Computed values

Na5Cl3Br2 in Immm, on the lattice of Ag5Cl3Br2 by DFT-PBEsol => electron band mass 0.34 mₑ
AlB3N4 in Imm2, No. 44, at 0.5 GPa by PBE+D3(BJ) (remark: doubtful) => electron band mass 0.92 mₑ
ordered GaP0.25As0.75 in I-42m, No. 121, (001) in-plane biaxial strain of -4.5%, no out-of-plane cell relaxation by DFT-PBE (remark: doubtful) => electron band mass 0.37 mₑ [experimental value: GaP0.25As0.75 (alloy, F-43m): electron mass = 0.15 m_e (5.7e+18 carriers per cm³, 300 K, n-type, reflectivity and Faraday rotation)]
Ga3PAs2 in Cmc21, No. 36, keeping the Al3PAs2 lattice by mBJ => electron band mass 0.19 mₑ
MgBr2, 2D sheet by DFT-PBEsol => electron band mass 0.40 mₑ
cubic perovskite PbSnO3 in Pm-3m, No. 221 by SCAN => electron band mass 0.27 mₑ
LuTaO4 in P-4m2, No. 115 by DFT (r2SCAN) (remark: doubtful) => electron band mass 0.73 mₑ
ordered Hg0.25Zn0.75S in P3m1, No. 156, (0001)-plane biaxial strain: -1.5% by DFT (LDA) => electron band mass 0.10 mₑ
YAlGa2N4 in I-4, No. 82, +1.6% strain applied along the [001] axis by DFT (r2SCAN) => electron band mass 0.27 mₑ
SrHfN2 in P4/nmm, No. 129, at 20 GPa by DFT (r2SCAN) (remark: doubtful) => electron band mass 0.30 mₑ
SrZrO3 in Pnma by DFT-PBEsol => electron band mass 0.68 mₑ
In2ScAlN4 in Pm, No. 6 by DFT-PBEsol => electron band mass 0.16 mₑ
Rb2S3 in Cmc21, No. 36 by DFT (LDA) (remark: doubtful: the differences between the cells may be largely numerical noise or rounding) => electron band mass 0.63 mₑ
wurtzite GaAs by DFT-PBEsol => electron band mass 0.03 mₑ [experimental value: GaAs (zinc blende, F-43m): electron mass = 0.067 m_e (literature value)]
Zr3N2O3 in Cmc21, No. 36, (001)-plane biaxial strain: -0.75% by DFT-PBE => electron band mass 1.20 mₑ
SnO2, sheet by rSCAN => electron band mass 0.35 mₑ
ordered AlP0.5As0.5 in R3m, No. 160 by DFT (r2SCAN) => electron band mass 0.32 mₑ
ordered Cd0.25Mg0.75Te in Cm, No. 8 by DFT (LDA) => electron band mass 0.14 mₑ
CuInW2O8 in P2 by WC (remark: doubtful) => electron band mass 1.97 mₑ
Cs2TaNbO6 in Pmm2, No. 25, (001)-plane biaxial strain: -1.2% by DFT-PBE (remark: doubtful) => electron band mass 0.54 mₑ
layered Li2MnO3 in C2/m, No. 12, +1.6% strain applied along the [010] axis by WC (remark: doubtful) => electron band mass 3.47 mₑ
BaSrHfZrO6 in R-3m, -2% uniaxial strain along [1-100] by DFT-PBEsol => electron band mass 0.47 mₑ
GeSn2S3Se3 in Cm, No. 8, keeping the ZrSn2S3Se3 lattice by optB88-vdW (remark: doubtful) => electron band mass 0.12 mₑ
PbAl2HfO6 in Imm2, No. 44 by DFT-PBEsol => electron band mass 1.10 mₑ
CaCN2 in R-3m, +4.5% shear strain between [0001] and [1-100] by GLLB-SC => electron band mass 0.62 mₑ
LuScO3 in P3m1, No. 156 by DFT (LDA) => electron band mass 0.98 mₑ
ZrSi3C4 in P3m1, No. 156 by GFN1-xTB (tight binding) => electron band mass 3.22 mₑ
LaYH6O6 in P-6, No. 174 by DFT-PBEsol => electron band mass 0.55 mₑ
Y2ScInN4 in R3m, No. 160, (0001) in-plane biaxial strain of -4.5%, no out-of-plane cell relaxation by DFT-PBE => electron band mass 0.34 mₑ
YBiV2O8 in I-4, No. 82 by DFT (r2SCAN) => electron band mass 2.32 mₑ
cubic CsSnBr3 by DFT (LDA) (remark: doubtful: the gap is so narrow that the bands may be inverted) => electron band mass 0.06 mₑ
MgO in Fm-3m, +3% biaxial strain in the (001) plane by DFT-PBEsol => electron band mass 0.33 mₑ